Simulation summary

- KCaBr3 (Cmcm): DD-r²SCANH calculated direct gap Eg,dir 7.375 eV
- Al2Ga2P3Sb (C2), on the lattice of Ga2Al2As3Sb: optB88-vdW calculated bandgap energy 0.94 eV
- FeCu4In intermetallic (F-43m): DFT-LDA (remark: not the ground state) net spin moment 0.46 Bohr magnetons per atom
- PbZn3Se4 (R3m): HISS+SOC V/N 26.0 A^3/atom
- InAl2 intermetallic (C2/m): GGA-PBEsol vt (polycrystal) 1.541 km/s, θD from elastic constants 193.5 K
- V3Mo2 intermetallic (R-3m), -0.75% uniaxial strain along [0001]: PET-OMat-S (machine-learned potential) min. optical phonon freq. at Γ (imag. as negative) 196.7 cm⁻¹
- ordered Ge0.125Si0.875 (P-43m), +1.2% uniaxial strain along [111]: Tersoff (force field) elastic strain energy 1.511 meV per atom, uniaxial stress (tension positive) 1.983 GPa
- magnesium beryllium zinc selenide MgBeZn2Se4 (R3m): GGA-PBEsol V/N 21.9 A^3/atom
- barium iron cobalt phosphide BaFeCoP2 (I-4m2): MACE-MPA-0 (machine-learned potential) V/N 18.1 A^3/atom
- bismuth gallium oxide Bi3GaO (Pm-3m): HSE V/N 24.2 A^3/atom
- niobium arsenide NbAs (I4_1md): r²SCAN a-axis length 3.458 Å, c 11.77 Å, density ρ 7.922 g/cm³, average nearest-neighbour interatomic distance 2.624 Å, average distance between Nb and its 6 nearest neighbours 2.628 Å [experimental value: a = 3.454, c = 11.684 Å (tetragonal, powder, 300 K, synchrotron XRD), density 7.93 g/cm³ (tetragonal)]
- rhombohedral NbKO3 (R3m): SCAN V/N 12.9 A^3/atom [experimental value: NbKO3 (P4mm): volume 12.98 Å³/atom (diffraction)]